We ran r2SCAN on monoclinic SnGeSi10 (space group Pm, no. 6) and found that its volume is 21.3 Å^3/atom.

We ran HSE06+D3(BJ)-ATM on cubic perovskite lithium barium fluoride and found that its calculated maximum gap around the Fermi energy is 8.750 eV and its calculated energy gap between occupied and unoccupied states is 8.750 eV. In experiments on LiBaF3 (Pm-3m), the band gap is 9.8 eV.

We ran WC on a neutral Te vacancy in trigonal Te (space group P3121) (27-atom cell, from the pure elements) (remark: doubtful: it includes the strain energy of another functional's geometry) and found that its energy of formation is 1.26 eV. Experimentally, Te (P3121) has a vacancy formation energy of 0.8 eV (single crystal, approximate, from quenched-in acceptor concentration attributed to vacancies, quenching).

We ran HSE06@PBE on monoclinic AlB2N3(0 1 0) (space group Cc, no. 9) (8.0 Å thick film) and found that its calculated E_g (direct) is 3.875 eV.

We ran PET-OMat-S (machine-learned potential) on an ultrathin sheet of rhombohedral GeBi2Te4 (space group R3m, no. 160) (1L) (remark: doubtful: it includes the strain energy of another functional's geometry) and found that its formation energy per atom is -0.15 eV atom⁻¹.

We ran PBE on the (0001) surface of Sr3CrN3 (space group P63/m) (5.3 Å film) (remark: doubtful) and found that its electron affinity χ is 1.89 eV.

When hexagonal HfMoN2(11-20) (space group P-6m2, no. 187) (8.9 Å thick film) is calculated with PBEsol, the surface energy γ is 1.69 J/m².

When CoAuZn2 (space group P4/mmm) is calculated with PBE (remark: without LO-TO splitting), the highest Γ-point phonon frequency is 217 cm^-1.

When a neutral N interstitial in WC-type niobium mononitride (36-atom supercell, N-rich conditions) is calculated with PET-MAD-S 1.6 (machine-learned potential), the energy of formation is 4.02 eV.

We ran PBE+D3(BJ) on orthorhombic Ga2AlN3 (space group Cmc2_1, no. 36) and found that its calculated maximum gap around the Fermi energy is 2.629 eV and its calculated energy gap between occupied and unoccupied states is 2.629 eV. In the lab, Ga2AlN3 (alloy, P63mc) shows a band gap of 4.09 eV (film, photoluminescence peak).

When an ultrathin sheet of 2H-tin(IV) sulfide (4 layers thick) is calculated with PBE+D3(BJ), the ionization potential is 6.62 eV. Measurements on SnS2 (P-3m1) find an ionisation energy of 6.54 eV.

We ran r2SCAN on P substituting for S in wurtzite ZnS (space group P63mc) (1 in 18) and found that its substitutional energy is 2.73 eV.

We ran PBE on a neutral Sb interstitial in B3P2Sb (space group P3m1) (24-atom cell, from the pure elements) and found that its energy of formation is 7.45 eV.

When the (0 1 0) face of orthorhombic SiO2 (silicon dioxide) (space group Pna2_1, no. 33) (14.3 Å thick film) is calculated with HSE03, the calculated E_g (direct) is 5.187 eV. When bulk SiO2 (P42/mnm) is measured, the optical gap is 8.75 eV (single crystal, 290 K, optical absorption threshold).

We ran PET-MAD-S 1.6 (machine-learned potential) on the (100) surface of In4GaSb5 (space group Imm2) (9.1 Å film) and found that its surface energy γ is 0.47 J/m².

We ran PBEsol on rhombohedral Ga2CO (space group R3m, no. 160) (remark: without LO-TO splitting) and found that its highest Γ-point phonon frequency is 666 cm^-1.

We ran PBE on the neutral Cd vacancy in rhombohedral MgCdSn2O6 (space group R3, no. 146) (40 atoms per supercell) and found that its mean outward NN displacement Δr around the defect is 0.088 Å and its maximum host-atom displacement is 0.176 Å.

When trigonal TaSiC2(11-20) (space group P3m1, no. 156) (9.7 Å thick film) is calculated with PBEsol, the calculated band gap E_g is 0.00 eV.

When orthorhombic molybdenum nickel boride(0 1 0) (6.7 Å thick film) is calculated with LDA, the ⟨d_NN⟩ is 2.016 Å, the film thickness (nucleus to nucleus) is 5.903 Å and the shortest interatomic contact is 1.709 Å.

When Zr substituting for Y in AlB2-type YB2 (space group P6/mmm) (1 in 8) is calculated with r2SCAN, the electronic DOS in a window of about ±0.4 eV centered on the Fermi energy is 0.273 states/eV per atom.

We ran r2SCAN+D4 on hexagonal CaIn2P2(11-20) (space group P6_3/mmc, no. 194) (8.0 Å thick film) and found that its electron affinity χ is 3.54 eV.

When neutral Cu at an interstitial site in orthorhombic Al4P3As (space group Amm2, no. 38) (32 atoms per supercell, pure elements as reference) is calculated with r2SCAN+D4 (remark: doubtful: it includes the strain energy of another functional's geometry), the energy of formation is 2.07 eV.

We ran SevenNet-l3i5+D3(BJ) (machine-learned potential) on a neutral Te-on-Se antisite (site 2 of 4) in Sb6Se4Te5 (space group P1) (30-atom cell, from the pure elements) and found that its energy of formation is 0.31 eV.

When an ultrathin sheet of Sc2Sb2SeS2Te3 is calculated with r2SCAN (remark: doubtful), the ionization potential is 5.60 eV.

We ran LDA on the (110) surface of W6C5 (space group C2/m) (13.1 Å film) and found that its workfunction is 4.61 eV.

We ran LDA on orthorhombic Sn4SiGe3O16 (space group Imm2, no. 44) and found that its hole effective mass m_h* harmonically averaged over directions is 1.547 m₀.

We ran r2SCAN on Zr substituting for Ba in Ba2NaOsO6 (space group Fm-3m) (1 in 8) (remark: doubtful) and found that its electronic DOS in a window of about ±0.4 eV centered on the Fermi energy is 0.315 states/eV per atom, its spin polarization around the Fermi energy is 88.50 % and its total magnetic moment per cell is 6 μ_B.

We ran PBEsol on tetragonal TaZrCN (space group P4/mmm, no. 123) and found that its volume is 11.4 Å^3/atom.

We ran PBEsol on trigonal TiCrSb2(10-10) (space group P-3m1, no. 164) (10.5 Å thick film) and found that its total magnetic moment per atom is 0.66 μ_B/atom.

We ran r2SCAN+rVV10 on a neutral Al-on-In antisite defect (site 1 of 2) in orthorhombic InAlAs2 (space group Ima2, no. 46) (32 atoms per supercell, pure elements as reference) (remark: doubtful: it includes the strain energy of another functional's geometry) and found that its energy of formation is -0.29 eV.

When a neutral S vacancy in a sheet of WS2 (36-atom cell) is calculated with PBEsol, the height difference Δz between the highest and lowest atoms is 3.253 Å, the mean outward NN displacement Δr around the defect is -0.022 Å and the maximum host-atom displacement is 0.092 Å.

When a sheet of BP (space group Fmm2) (2 layers) is calculated with LDA, the calculated band gap E_g is 0.43 eV. In experiments on bulk BP (F-43m), the band gap is 2.02 eV.